Calculated properties

We ran DFT-LDA on BaCd in Pm-3m and found that its volume per atom is 34 A^3/atom.

When WMoSe4 in P-6m2, no. 187 is calculated with PBEsol0, the theoretical lowest direct band-gap energy E_dir is 2.358 eV. Experimentally, WMoSe4 (alloy, P63/mmc) has a smallest direct gap of 1.6 eV (80 K, reflectance).

We ran DFT-LDA on Ti3W2Al11 in P4mm and found that its mean density of states in a window of roughly ±0.4 eV centred on EF is 0.418 states/eV per atom.

When Ge2Si in I4/mmm, no. 139 is calculated with GFN1-xTB (tight binding) (remark: doubtful: it relaxed to a cell whose proportions differ from the given one's by over 8%), the incompressibility is 43 GPa.

We ran r²SCAN0 on a free-standing 2D crystal of MnBr2 and found that its net magnetization is 1.7 μB/atom.

We ran HSE06@PBE on NaZnHBr2 in Pmmm (at 15 GPa) and found that its theoretical lowest direct band-gap energy E_dir is 3.458 eV.

We ran PET-OMat-S (machine-learned potential) on SnSi3 in P3m1, no. 156 (remark: without LO-TO splitting) and found that its highest optical phonon frequency at Γ is 444 cm^-1.

We ran GGA-PBEsol on TaNb5P6 in R32, no. 155 (at a pressure of 3 GPa) and found that its mean density of states in a window of roughly ±0.4 eV centred on EF is 0.281 states/eV per atom.

When Ag3In3Sn2 in Pmm2, no. 25 (at a pressure of 1 GPa) is calculated with TPSS, the mean density of states in a window of roughly ±0.2 eV centred on EF is 0.364 states/eV per atom.

When Al5As3Sb2 in Imm2 is calculated with GGA-PBEsol (remark: doubtful: it includes the strain energy of another functional's geometry), the E_f is -0.3 eV per atom.

We ran r²SCAN+rVV10 on Ba2HfMnO6 in P4/mmm, no. 123 (remark: not the ground state) and found that its volume per atom is 13 A^3/atom.

When Ni11Ge2Te4 in P4mm, no. 99 (-1% equibiaxial strain in (001)) is calculated with rVV10, the mean density of states in a window of roughly ±0.4 eV centred on EF is 0.711 states/eV per atom, the ΔE vs. the undeformed cell is 0.880 meV per atom and the half-trace of the in-plane stress tensor (compression negative) is -1.018 GPa.

When Cd3Hg2S2Te3 in Cm, no. 8 ((001) biaxial strain, ε∥ = +3%, ε⊥ = 0) is calculated with HSE (remark: doubtful: it includes the strain energy of another functional's geometry), the ΔE vs. the undeformed cell is -21.75 meV per atom.

We ran SevenNet-0 (machine-learned potential) on TaNS in P2_1/c, no. 14 and found that its wavenumber of the lowest-lying optical phonon at the Brillouin zone centre (negative if imaginary) is 70.23 cm^-1.

When TiSnSi2O8 in P-4m2 is calculated with DFT-LDA, the theoretical lowest direct band-gap energy E_dir is 3.868 eV.

We ran DFT-LDA on MnSe in F-43m, no. 216 (↑↓↑↓ spin stacking of (111) planes) (remark: doubtful) and found that its volume per atom is 22 A^3/atom. In experiments on MnSe (F-43m), the volume is 24.64 Å³/atom (diffraction).

We ran GGA-PBEsol on RbBSe3 in P2_1/c, no. 14 and found that its effective mass of electrons is 0.90 m_0.

We ran PBE0 on ScAgBr4 in P2/m, no. 10 (uniaxially strained by -2.4% along [001]) and found that its theoretical lowest direct band-gap energy E_dir is 3.356 eV.

We ran MACE-MPA-0 (machine-learned potential) on CdZnGe2O6 in R3, no. 146 and found that its volume per atom is 11 A^3/atom.

We ran HSE06@PBE on Al6N5P in Cm, no. 8 (-3% equibiaxial strain in (001)) and found that its theoretical lowest direct band-gap energy E_dir is 1.313 eV.

We ran rev-vdW-DF2 on 1T-TiSSe and found that its stiffness matrix element C13 is 12.54 GPa, its stiffness matrix element C33 is 44.22 GPa and its stiffness matrix element C44 is 15.01 GPa.

When MgCd3Te4 in Cc, no. 9 is calculated with PET-OMat-S (machine-learned potential), the volume per atom is 36 A^3/atom.

When AgInV2O6 in P4/mmm (at 4 GPa) is calculated with GGA-PBEsol (remark: doubtful), the net magnetization is 0.1 μB/atom.

When Mg2PCl in R3m, no. 160 (-1.2% equibiaxial strain in (0001)) is calculated with GGA-PBEsol, the theoretical band-gap energy is 0.2 eV.